At the DFT-PBEsol level, TiAgGa<sub>2</sub> [P-6m2] shows a Θ<sub>D</sub> (elastic) of 359.9 K.
According to DFT-PBEsol, MgZn<sub>3</sub>Se<sub>4</sub> [I-42m] has a Θ<sub>D</sub> (elastic) of 260.6 K.
According to DFT-PBEsol, Ti<sub>2</sub>CuGa [I4/mmm] has a Θ<sub>D</sub> (elastic) of 349.6 K.
According to DFT-PBEsol, RuIr [P-3m1] has a Θ<sub>D</sub> (elastic) of 442.3 K.
At the DFT-PBEsol level, TiTaIr<sub>2</sub> [P4/mmm] shows a Θ<sub>D</sub> (elastic) of 342.8 K.
At the PET-OMAD-S (machine-learned potential) level, NaScS<sub>2</sub> [R-3m] shows a Θ<sub>D</sub> (elastic) of 433.3 K.
According to DFT-PBEsol, In<sub>3</sub>AlP<sub>4</sub> [P-4m2] has a Θ<sub>D</sub> (elastic) of 329.2 K.
According to DFT-PBEsol, BaCd3F8 [Pm-3m] has a Θ<sub>D</sub> (elastic) of 266.6 K.
According to DFT-PBEsol, SiSn [Imm2] has a Θ<sub>D</sub> (elastic) of 276.1 K.
According to DFT (r2SCAN), AlB2-type TaB<sub>2</sub> has a Θ<sub>D</sub> (elastic) of 654.1 K. In experiments on TaB2 (P6/mmm), the Debye temperature is 545 K.
At the DFT-PBEsol level, AlCu [R-3m] shows a Θ<sub>D</sub> (elastic) of 400.2 K.
At the DFT-PBEsol level, GaBP<sub>2</sub> [P3m1] shows a Θ<sub>D</sub> (elastic) of 610.9 K.
According to DFT-PBEsol, ScAlP<sub>2</sub> [P3m1] has a Θ<sub>D</sub> (elastic) of 294.4 K.
At the DFT-PBEsol level, MgZnTe<sub>2</sub> [P3m1] shows a Θ<sub>D</sub> (elastic) of 194.2 K.
At the DFT-PBEsol level, α-Sc (at p = 4 GPa) shows a Θ<sub>D</sub> (elastic) of 397.9 K. As measured, Sc (P63/mmc) at ambient pressure has a Debye temperature of 360 K (compiled low-temperature limit).
According to DFT-PBE, bct Sn [I4/mmm] has a Θ<sub>D</sub> (elastic) of 112.5 K. Experiment gives Sn (phase not stated) a Debye temperature of 195 K (0 K, calorimetric, low-temperature limit).
At the PET-OMAD-S (machine-learned potential) level, Ga<sub>3</sub>PSb<sub>2</sub> [Imm2] shows a Θ<sub>D</sub> (elastic) of 278.0 K.
According to DFT-PBEsol, GaIn2P3 [P3m1] has a Θ<sub>D</sub> (elastic) of 326.0 K.
At the DFT (r2SCAN) level, Al<sub>2</sub>PAs [R-3m] shows a Θ<sub>D</sub> (elastic) of 478.1 K.
According to DFT-PBEsol, HfNbGe<sub>2</sub> [P4/mmm] has a Θ<sub>D</sub> (elastic) of 304.1 K.
According to DFT-PBEsol, HfZrCAs [P4/mmm] has a Θ<sub>D</sub> (elastic) of 446.4 K.
At the DFT-PBEsol level, CuTaW<sub>2</sub> [P4mm] shows a Θ<sub>D</sub> (elastic) of 340.1 K.
At the DFT-PBEsol level, Sn<sub>3</sub>PbO<sub>8</sub> [Immm] shows a Θ<sub>D</sub> (elastic) of 448.5 K.
According to DFT-PBEsol, Sc<sub>2</sub>GaN<sub>3</sub> [Immm] has a Θ<sub>D</sub> (elastic) of 743.9 K.
At the DFT-PBEsol level, CdZnSe<sub>2</sub> [P-4m2] (-3% axial strain in the [001] direction) shows a Θ<sub>D</sub> (elastic) of 217.8 K.
According to DFT-PBEsol, wurtzite AlN [P6<sub>3</sub>mc] has a Θ<sub>D</sub> (elastic) of 917.4 K. In the lab, it shows a Debye temperature of 950 K.
According to DFT-PBEsol, tetragonal PbTiO<sub>3</sub> [P4mm] has a Θ<sub>D</sub> (elastic) of 326.1 K. Measurements on PbTiO3 (P4mm) find a Debye temperature of 337 K (polycrystal, calorimetric, specific heat).
According to DFT-PBEsol, CuAu-type InGaP<sub>2</sub> has a Θ<sub>D</sub> (elastic) of 349.9 K.
At the DFT-PBEsol level, RbW<sub>3</sub> [Fm-3m] shows a Θ<sub>D</sub> (elastic) of 233.7 K and a mean density of states in a window of roughly ±0.4 eV centred on E<sub>F</sub> of 0.845 states/eV per atom.
According to DFT-PBEsol, TaWC [P3m1] has a Θ<sub>D</sub> (elastic) of 463.8 K.
According to DFT-PBEsol, dhcp La has a Θ<sub>D</sub> (elastic) of 171.6 K. Experimentally, it has a Debye temperature of 150 K (compiled low-temperature limit).
According to DFT (LDA), TiMo<sub>2</sub> [P-3m1] has a Θ<sub>D</sub> (elastic) of 395.7 K.